At the GGA-PBE level, CdGaInO4 (space group R3m) shows a calculated band gap of 0.63 eV.

At the GGA-PBEsol level, Ni2Ti2HfSi3 (space group Pm) ((001) plane strained biaxially by +3%) shows a calculated band gap of 0.00 eV.

At the GGA-PBE level, BaSrHf2O6 (space group Fm-3m) (+1% biaxial strain in the (111) plane) shows a calculated band gap of 3.50 eV.

According to LDA, V2W2Se3Te5 (space group P3m1) (treated as non-magnetic) has a calculated band gap of 0.00 eV.

At the r²SCAN level, Al3InC3 (space group P-6m2) (under uniaxial strain of -1% in the [0001] direction) shows a calculated band gap of 0.00 eV.

According to r²SCAN, Li2TaNbO6 (space group R-3) (-1.5% biaxial strain in the (0001) plane) has a calculated band gap of 3.24 eV.

According to optB86b-vdW, MnNa4SiF12 (space group R-3m) has a calculated band gap of 2.44 eV.

According to rev-vdW-DF2, ZnPbSSe (space group P3m1) has a calculated band gap of 0.76 eV.

According to PBE0@PBE, Hf3ZrO8 (space group P-4m2) (+1.2% biaxial strain in the (001) plane) has a calculated band gap of 6.89 eV.

Measurements on RuAl2 (Fddd) at ambient pressure find a band gap of 0.3 eV (polycrystal, 95% dense, Arrhenius fit of resistivity above 500 K). At the GGA-PBE level, RuAl2 (space group I4/mmm) (at 15 GPa) shows a calculated band gap of 0.00 eV.

At the HSE06@PBE level, Al2MoKF6 (space group Fm-3m) (lattice parameters set to KMoTl2F6 values) shows a calculated band gap of 1.52 eV.

When MgO2 (Pa-3) is measured, the optical gap is 4.41 eV (nanostructure, UV-Vis absorption). At the HSE06@PBE level, cubic MgO2 ((110) plane strained biaxially by +0.5%) shows a calculated band gap of 6.55 eV.

According to HSE03, KNa4AuSb2 (space group R-3m) has a calculated band gap of 0.75 eV.

As measured, GeS0.25Se0.75 (alloy, Pnma) has a band gap of 1.27 eV (nanostructure, diffuse reflectance). At the HSE06@PBE level, Ge4SSe3 (space group Pm) (-0.75% uniaxial strain along [010]) (remark: doubtful: the step to a band edge, which was taken from another method's bands, may not hold here) shows a calculated band gap of 1.28 eV.

According to GGA-PBEsol, NiCoF4 (space group Cmmm) ((001) plane strained biaxially by +3.6%) (remark: doubtful: the gap is so narrow that the bands may be crossed or inverted) has a calculated band gap of 0.09 eV.

At the r²SCAN+rVV10 level, MnGa (space group P4/mmm) (lattice parameters set to NiMn values) shows a calculated band gap of 0.00 eV.